Computed values

rock-salt HfN (Fm-3m), +1% uniaxial strain along [001]; DFT (PBEsol); volume 11.5 Å3/atom [lab value: unstrained HfN (Fm-3m): volume = 11.53 Å³/atom (diffraction)]
CaMg2As2 (P-3m1); DFT-LDA; volume 22.5 Å3/atom [lab value: volume = 23.26 Å³/atom (diffraction)]
IrF3 (R-3c); DFT (PBEsol) (remark: doubtful); volume 12.1 Å3/atom [lab value: volume = 12.13 Å³/atom (diffraction)]
Pd (Fm-3m), at 4 GPa; DFT (r2SCAN); volume 14.6 Å3/atom [lab value: Pd (Fm-3m) at ambient pressure: volume = 14.71 Å³/atom (diffraction)]
beta-Sn, +0.8% biaxial strain in the (001) plane; PBE+D3(BJ); volume 27.4 Å3/atom [lab value: unstrained Sn (I41/amd): volume = 27.05 Å³/atom (diffraction)]
ordered Sn0.25Si0.75 (P3m1); PET-OMAD-S (machine-learned potential); volume 23.3 Å3/atom
shandite Rh3Sn2S2 (R-3m); DFT (r2SCAN); volume 17.8 Å3/atom
α-Zr (P63/mmc); DFT (PBEsol); volume 22.5 Å3/atom [lab value: volume = 23.28 Å³/atom (diffraction)]
AlB2-type HfB2 (P6/mmm), at 10 GPa; DFT (PBEsol); volume 9.4 Å3/atom [lab value: HfB2 (P6/mmm) at ambient pressure: volume = 9.90 Å³/atom (diffraction)]
anatase-type SnO2; DFT (PBEsol); volume 13.8 Å3/atom [lab value: SnO2 (P42/mnm): volume = 11.92 Å³/atom (diffraction)]
InSb-I; PBE+D3(BJ); volume 35.4 Å3/atom [lab value: volume = 33.98 Å³/atom (diffraction)]
Al2NP (R3m); PET-OMAD-S (machine-learned potential); volume 15.0 Å3/atom
CsBi2 (Fd-3m); DFT-LDA; volume 35.6 Å3/atom
AgRhO2 (R-3m); PET-MAD-S 1.6 (machine-learned potential) (remark: doubtful: it relaxed to a cell whose proportions differ from the given one's by over 8%); volume 11.8 Å3/atom
Li4MgZn3As4 (P-43m); PET-OMAD-S (machine-learned potential); volume 17.6 Å3/atom
HfSiC2 (P-4m2), +1.5% biaxial strain in the (001) plane; vdW-DF-C09; volume 13.4 Å3/atom
zinc-blende GaAs (F-43m); DFT (r2SCAN); volume 22.8 Å3/atom [lab value: volume = 22.59 Å³/atom (diffraction)]
W4Nb (R-3m); DFT (PBEsol); volume 16.0 Å3/atom
zinc-blende ZnS (F-43m), -1.6% uniaxial strain along [111]; PW91; volume 20.0 Å3/atom [lab value: unstrained ZnS (F-43m): volume = 19.09 Å³/atom (diffraction)]
Zr2Ni (I4/mcm), at 1.5 GPa; PET-OMAD-S (machine-learned potential); volume 17.4 Å3/atom [lab value: Zr2Ni (I4/mcm) at ambient pressure: volume = 18.47 Å³/atom (diffraction)]
Li2PdGa (F-43m); DFT (PBEsol); volume 13.6 Å3/atom
Ti2Cd (I4/mmm); DFT-LDA; volume 16.9 Å3/atom [lab value: volume = 18.36 Å³/atom (diffraction)]
CrB-type CaSi; optB88-vdW; volume 23.5 Å3/atom [lab value: volume = 24.22 Å³/atom (diffraction)]
AlBNP (P3m1), -0.5% uniaxial strain along [11-20]; DFT (PBEsol); volume 11.4 Å3/atom
ZnTe (F-43m), at 1 GPa; DFT-LDA; volume 26.2 Å3/atom [lab value: ZnTe (F-43m) at ambient pressure: volume = 28.22 Å³/atom (diffraction)]
gamma-CuBr; DFT (r2SCAN); volume 22.9 Å3/atom [lab value: volume = 23.03 Å³/atom (diffraction)]
ScInN2 (P4/mmm), -2% biaxial strain in the (001) plane; DFT (r2SCAN); volume 11.8 Å3/atom
TaAl (Pm-3m); EAM (force field); volume 18.1 Å3/atom
VWC (Pmn21); DFT (r2SCAN); volume 11.6 Å3/atom
B2 AuZn (Pm-3m), -0.5% uniaxial strain along [111]; DFT (PBE); volume 16.2 Å3/atom [lab value: unstrained AuZn (Pm-3m): volume = 15.58 Å³/atom (diffraction)]
NbSiAs (P4/nmm), at 2 GPa; PET-OMat-S (machine-learned potential); volume 16.2 Å3/atom [lab value: NbSiAs (P4/nmm) at ambient pressure: volume = 16.04 Å³/atom (diffraction)]
TiCoCu2 (P4mm); optB88-vdW; volume 12.6 Å3/atom